crystal & space group & case & theory & result & experiment \\
\hline
NbNiSi & F-43m, No. 216 & constrained to the MoNiSi lattice & DFT (LDA) & mean NN distance 2.383 Å; average distance from the Nb site to its 4 nearest neighbors 2.383 Å & - \\
Ga2PAs & P-4m2, No. 115 & under +1.5% shear between [110] and [001] & GW (G0W0 from PBEsol) & theoretical E_gap 1.5 eV & unstrained Ga2PAs (alloy, F-43m): band gap 2.0 eV (300 K) \\